GGA-PBEsol run on CaLiSb (space group Pnma) finished: lattice constant a = 7.562 Å, lattice constant b = 4.604 Å, lattice constant c = 8.215 Å, density = 3.919 g/cm³, mean distance to the nearest neighbour = 2.900 Å, shortest distance between two atoms = 2.763 Å; vs experiment: a = 7.643, b = 4.632, c = 8.292 Å (on the paper's own axes)